Simulation summary

Mn2FeGa (F-43m) by r²SCAN => ΔHf 0.03 eV per atom
LiMgZrAu (F-43m) by SCAN+rVV10 => ΔHf -0.61 eV per atom
Zn3CdMg2Te6 (P3m1) by GGA-PBEsol => ΔHf -0.37 eV per atom
ZrHf2SeTe5 (P3m1) by LDA => ΔHf -0.93 eV per atom
MgBaC2O6 (R-3) by MACE-MPA-0+D3(BJ) (machine-learned potential) => ΔHf -2.38 eV per atom; vs measured: MgBaC2O6 (R-3c): formation enthalpy = -2351 kJ/mol (298.15 K, temperature dependence of the solubility product)
Bi2Pb2STe4 (R3m) by rVV10 => ΔHf -0.30 eV per atom
RbH2SI (Pmma) by mBEEF => ΔHf -0.81 eV per atom
tetraarsenic pentasulfide (As4S5) (P2_1/m) by r2SCAN+D3(BJ) => ΔHf -0.22 eV per atom
Sn2Mo3V3 (R32) by LDA => ΔHf -0.14 eV per atom
ordered In0.75Al0.25Sb (R3m) by LDA (remark: doubtful: it includes the strain energy of another functional's geometry) => ΔHf -0.08 eV per atom
PdPtAgHf (Pmmm) by HSE (remark: doubtful: it includes the strain energy of another functional's geometry) => ΔHf -0.62 eV per atom
V6CuAg3 (Amm2) by r²SCAN => ΔHf 0.16 eV per atom